DFT results

Formula & Space group & Case & Theory & Atomic volume [Å^3/atom] & experiment \\
\hline
V-Rh compound VRh$_{3}$ & No. 166 & - & optPBE-vdW & 14 & VRh3 (Pm-3m): volume 13.66 Å³/atom (diffraction) \\
Sr-Ir-In compound SrIr$_{2}$In$_{2}$ & No. 139 & - & BLYP & 24 & - \\
chalcopyrite copper gallium diselenide & No. 122 & +1.5% equibiaxial strain in (110) & DFT-r2SCAN & 22 & unstrained CuGaSe2 (I-42d): volume 21.76 Å³/atom (293 K, diffraction) \\
calcium phosphide (Ca$_{5}$P$_{8}$) & No. 12 & - & DFT-PBEsol & 22 & - \\
calcium magnesium selenide (CaMgSe$_{2}$) & No. 166 & - & AM05 & 23 & - \\
Mo4Ir3Pt & Fmm2 & - & DFT-r2SCAN & 15 & - \\
tantalum diarsenide & No. 180 & - & DFT-r2SCAN & 17 & - \\
ordered Mg$_{0.5}$Zn$_{0.5}$S$_{0.75}$Te$_{0.25}$ & No. 156 & - & PBEsol+U & 23 & - \\
Pb2CuS3 & Immm & - & SevenNet-l3i5 (machine-learned potential) & 24 & - \\
yttrium palladium arsenide (YPdAs) & No. 62 & - & DFT-PBEsol & 19 & - \\
FrCs$_{2}$I$_{3}$F$_{6}$ & No. 12 & - & DFT-PBEsol & 27 & - \\
zincblende magnesium selenide & - & - & optB88-vdW & 27 & - \\